DFT results

WTe₃Se₈ (R3̄m), under 4 GPa
functional: rVV10
calculated band gap: 0.00 eV

NbCr₇ (I4/mmm)
functional: HSE
calculated band gap: 0.00 eV

Ga₂AlN₂P (Imm2), +1.6% isotropic strain within the (001) plane
functional: HSE
calculated band gap: 1.21 eV

MgZnO2 (P-4m2)
functional: B3LYP
calculated band gap: 3.87 eV
measured: Mg0.5Zn0.5O (alloy): band gap = 4.5 eV (film)

Ta₃W (Cmcm)
functional: HSE
calculated band gap: 0.00 eV

BaHfN₂ (P4/nmm)
functional: sX-LDA
calculated band gap: 1.77 eV
measured: band gap = 2.17 eV (polycrystal, optical absorption edge)

Cu₂InAlS₄ (I4̄2m), uniaxial ε_[001] = -4.5%, ε⊥ = 0
functional: r²SCAN+D3(BJ)-ATM
calculated band gap: 1.06 eV

Ti₃Sn (Pmmn)
functional: HSE
calculated band gap: 0.00 eV

Pd₂AuSn (Fm3̄m)
functional: r²SCAN
calculated band gap: 0.00 eV

ferroelectric LN, uniaxial ε_[0001] = +2.4%, ε⊥ = 0
functional: DD-r²SCANH
calculated band gap: 5.73 eV
measured: unstrained LiNbO3 (R3c): optical gap = 3.78 eV (single crystal, indirect, non-reduced crystal, optical absorption)

In3Al2P2As3 (Imm2), +1.5% shear strain between [100] and [001]
functional: GGA-PBEsol
calculated band gap: 0.66 eV

In₃AlP₂Sb₂ (Pm)
functional: r²SCAN+SOC
calculated band gap: 0.35 eV